{"formula": "Ba", "sg": "I4/mmm", "xc": "DFT (r2SCAN)", "volume [Å³/atom]": 65.1, "measured": "Ba (Im-3m): volume = 62.50 Å³/atom (5 K, diffraction)"}
{"formula": "L12 Ni3Ge", "sg": "Pm-3m", "xc": "DFT (r2SCAN)", "mean Fermi velocity [10⁵ m/s]": 1.697, "Drude plasma energy (mean over directions) [eV]": 1.906, "resistivity times mean free path, ρλ (mean over directions) [10⁻¹⁶ Ω m²]": 23.80}